DFT results

| formula | space group | case | functional | theoretical energy band gap [eV] | experimental value |
|---|---|---|---|---|---|
| ScInO3 | R3c, #161 | - | DFT (PBEsol) | 3.00 | - |
| ordered Hg0.5Zn0.5S | R3m, #160 | (11-20) face, 4.0-Å-thick slab | HSE06@PBE | 2.88 | - |
| CsCl-type HfCo | - | (110) face, 4.5-Å-thick slab | DFT (PBE) | 0.00 | - |
| Ba3HfTi2O9 | P-3m1, #164 | - | HSEsol | 3.53 | - |
| ordered HfPtSe3.5S0.5 | - | freestanding sheet | hybrid DFT (HSE06) | 1.36 | - |
| TiSi3C4 | P3m1 | - | hybrid DFT (HSE06) | 1.94 | - |
| PAsO4 | Pnma, #62 | freestanding sheet, 2 monolayers | GLLB-SC | 7.68 | - |
| hafnium silicate | P21, #4 | - | PBE0 | 7.06 | HfSiO4 (amorphous): band gap = 6.0 eV |
| ordered Hf0.5Zr0.5O2 | P21/m, #11 | - | HSE06@PBE | 6.27 | - |
| InCo | Pm-3m | (110) surface, 8.7 Å film | vdW-DF-cx | 0.00 | - |
| 2H-gallium phosphide | - | (10-10) face, 6.7-Å-thick slab | HSE06@PBE | 2.30 | GaP (P63mc): band gap = 2.19 eV (nanostructure, film, 10 K, photoluminescence excitation) |
| HfGeO4 | Cmmm | - | DFT (PBEsol) | 1.43 | - |
| ZnSiN2 | P3m1 | (11-20) surface, 7.6 Å film | PBEsol+D3(BJ) | 1.09 | - |
| Zn5S4Te | I-4m2 | - | DFT (PBE) | 0.93 | - |
| palladium sulfide | P42/mmc, #131 | - | DFT (r2SCAN) | 0.00 | PdS (P42/m): optical gap = 1.6 eV (at an unstated temperature) |
| gamma-InSe | R3m | - | GW (G0W0@PBE) | 0.77 | band gap = 1.25 eV (γ, single crystal, 298 K, PL peak energy, exfoliated multilayer flake about 20 nm thick, photoluminescence) |
| Ge2SSe | P21/m | sheet, 4 layers | rev-vdW-DF2 | 1.08 | bulk Ge2SSe (alloy, Pnma): band gap = 1.38 eV (polarised absorption and photoreflectance) |
| silver sulfide | Cmcm, #63 | (100) face, 6.9-Å-thick slab | DFT (PBE) | 1.41 | bulk Ag2S (P21/c): band gap = 1.14 eV |
| Mo2Pt2SSe4Te3 | Pm | - | hybrid DFT (HSE06) | 0.00 | - |
| TiCoSi | Pnma, #62 | (010) face, 7.3-Å-thick slab | DFT (PBEsol) | 0.00 | - |
| γ-zirconium monohydride | P42/mmc, #131 | (101) face, 10.9-Å-thick slab | DFT (PBE) | 0.00 | - |
| HfTaC2 | R-3m, #166 | - | DFT (r2SCAN) | 0.00 | - |
| ordered Mg0.75Zn0.25O | Pm-3m, #221 | - | hybrid DFT (HSE06) | 3.94 | - |
| Sn3S2Te2Se2 | - | freestanding sheet | DFT (PBEsol) | 0.47 | - |